LiRaH3 in Pm-3m was studied in HSE06, where its calculated electronic band gap equals 3.38 eV.
TcRh2 in P-6m2 was studied in PBEsol, where its magnetic moment equals 0.00 μB/atom.
NaBaNiGe in Cmcm (compare: mixture) was studied in BEEF-vdW against the same mixture, where its reaction energy for formation from competing phases with the BEEF-vdW functional equals 43 meV atom⁻¹.
Na2NiP2 in Cmcm was studied in HSE06, where its calculated electronic band gap equals 0.98 eV.
Within r²SCAN, ZnSb2O6 in P-31m is found to have an effective mass of electrons of 0.26 m₀.
Within rev-vdW-DF2, CuAsTe in P21/m is found to have an E_f of 0.01 eV/atom.
monoclinic N2O4 was studied in r2SCAN+D4, where its E_f equals -0.21 eV/atom.
Within r²SCAN, SrSnGe in Cmcm is found to have a volume per atom of 29.6 A^3/atom.
Within PBEsol, Li2Al3Sn in P4/mmm is found to have a bulk resistivity at room temperature of 9.1 μΩ-cm.
Lu2NiPd in R-3m was studied in r²SCAN, where its calculated electronic band gap equals 0.00 eV.
Within r²SCAN, La3O4Br in R-3m (remark: without LO-TO splitting) is found to have a highest Γ-point phonon frequency of 595 cm⁻¹.
Sr2RuH5 in I4mm was studied in r²SCAN, where its ρ_calc equals 4.26 g cm⁻³, its atomization energy per atom equals 3.27 eV/atom and its density of states at the Fermi level equals 0.064 per eV per atom.
Within PBEsol, Sr2GaSi3 in P3m1 is found to have an E_f of -0.45 eV/atom.
Within r²SCAN, cubic BaNbO3 is found to have an intraband plasma energy at the r2SCAN level of 4.67 eV, a r2SCAN resistivity of a square wire of width 8 nm at 300 K of 20.6 μΩ-cm, a phonon contribution to the resistivity at 77 K (Ziman formula, r2SCAN meta-GGA) of 0.51 μΩ-cm, a phonon-limited temperature coefficient of resistivity α (r2SCAN, 300 K) of 0.50 % per K, an electron transport lifetime τ_tr at 300 K (Drude model, r2SCAN) of 22.6 fs and a resistivity anisotropy ρ_max/ρ_min (r2SCAN) of 1.
LaAlSi2 in P-3m1 was studied in PBEsol, where its line resistivity at 8 nm linewidth and 300 K (square cross-section) equals 34.7 μΩ-cm.
Ca4Ga2N3H in P4mm was studied in r2SCAN+rVV10, where its fraction of incident solar radiation absorbed by a flat surface equals 58 %, its localized surface plasmon resonance quality factor −ε_1/ε_2 at 633 nm equals 0.00, its reflectivity R(λ = 633 nm) equals 26 %, its visible light transmission (VLT) at 10 nm film thickness equals 66 % and its polarised reflectance contrast ΔR at 633 nm equals 9 points.
Within PBEsol, IrO2 in P42/mnm is found to have a magnetic moment of 0.00 μB/atom.
Li3CdO in R3m was studied in r²SCAN, where its E_f equals -1.10 eV/atom.
Within PBEsol, Reuss's bound at 300 K, NaPdSn in Pnma is found to have a bulk modulus in the Reuss approximation at 300 K calculated with the PBEsol functional of 56.2 GPa.
Within r²SCAN, Li3BiSe2Br2 in P3m1 is found to have an electronic dielectric constant of 5.58.
Within PBEsol, at 300 K with vibrations, hexagonal Laves phase MgIr2 is found to have a vibrationally corrected PBEsol equilibrium volume at 300 K of 16.14 A^3/atom. As measured, it has a volume of 16.17 Å³/atom (diffraction).
Within HSE06, Cs2PbSnBr6 in Fm-3m is found to have a calculated electronic band gap of 1.39 eV.
ScTiB4 in P6/mmm was studied in phonons alone in r2SCAN, at 300 K, where its electron λ_mfp (300 K, r2SCAN) equals 17.3 nm.
Cs3H2F in P4/mmm was studied in r2SCAN+rVV10, where its ρ_calc equals 4.61 g cm⁻³, its formation energy ΔE_cp relative to the most competing phases equals 22 meV atom⁻¹ and its atomization energy per atom equals 2.47 eV/atom.